[GGA-PBEsol] Ir2NiCuAl4 [Cmmm]: min. optical phonon freq. at Γ (imag. as negative) = 83.58 cm^-1, dimensionless electron–phonon coupling λ_el-ph = 0.252, electron mean free path at 300 K = 19.45 nm
[HSE] HfTa2NbC4 [Pmmm] (remark: doubtful: it includes the strain energy of another functional's geometry): ΔH_f = -0.82 eV atom⁻¹
[GGA-PBEsol] MgCdGa4O8 [F-43m] (remark: without LO-TO splitting): ω_max(Γ) = 728 cm^-1
[SevenNet-l3i5 (machine-learned potential)] Cu2Ga2Se3Te [C2]: incompressibility = 58 GPa
[DD-r2SCANH] AgInCl4 [I-4]: calculated bandgap = 5.83 eV
[r2SCAN0] ScO2 [C2/m], +3% uniaxial strain along [100]: calculated bandgap = 6.32 eV
[HSE] Hf2WAl3 [R-3m]: calculated bandgap = 0.00 eV
[PBEsol+DMFT] cubic perovskite SrFeO3, +3% biaxial strain in the (110) plane, other dimensions held: calculated bandgap = 0.00 eV [lab value: SrFeO3 (Pm-3m): band gap = 0.0 eV (film, ellipsometry)]
[HSE] Ba2SrTeS2 [Cm]: energy of mixing ΔE_mix (reference states: Ba2SrS3 and Ba2SrTe3, both in space group P-3m1) = 53.48 meV/atom
[GGA-PBEsol] Ta2AlCo5 [C222], +2.4% uniaxial strain along [100], other dimensions held: min. optical phonon freq. at Γ (imag. as negative) = 83.10 cm^-1
[r²SCAN] NbIr7 [Fm-3m], on the lattice of ZrIr7: electrical resistivity at 300 K = 13.0 micro-ohm cm
[rev-vdW-DF2] γ-InSe, at 6 GPa: volume per atom = 25.8 A^3/atom
[optB88-vdW] HfMoS4 [Pm]: DOS within ~0.2 eV of E_F = 0.610 states/eV per atom
[HSE] Nb3Au2 [I4/mmm], +1.2% biaxial strain in the (001) plane: DOS within ~0.2 eV of E_F = 0.513 states/eV per atom, E(ε) − E(0) = 4.731 meV/atom, half-trace of the in-plane stress tensor (compression negative) = 3.527 GPa
[HSE] BaCu3 [R-3m]: ΔH_f = -0.04 eV atom⁻¹
[r²SCAN] InGaPAs [Pmm2], -1.2% uniaxial strain along [001]: E(ε) − E(0) = 0.828 meV/atom, uniaxial stress (tension positive) = -0.856 GPa
[r²SCAN] ZrZnAg [P4/nmm]: volume per atom = 18.1 A^3/atom
[mTASK] KIrF6 [R-3m]: net magnetic moment μ = 0.25 Bohr magnetons per atom
[SevenNet-l3i5 (machine-learned potential)] SrPd2Al3 [P6/mmm]: incompressibility = 83 GPa
[r²SCAN] BaMg2SbBi [Cm]: volume per atom = 33.4 A^3/atom
[PBEsol+DMFT] TiGaSi [Cmcm], +2.4% biaxial strain in the (001) plane, other dimensions held: largest persistent d-electron local moment in the paramagnet = 0.147 μB, largest instantaneous d-shell magnetic moment = 1.637 μB, mass enhancement factor = 1.135
[r²SCAN] ordered Al1.5Ga0.5Se3 [Cm]: low-frequency dielectric constant = 7.1
[r²SCAN] ZnTa2S6 [P42/mnm]: ΔH_f = -0.90 eV atom⁻¹
[OFR2] Pb2CaAsBr2Cl [P4/mmm]: ΔH_f = -1.15 eV atom⁻¹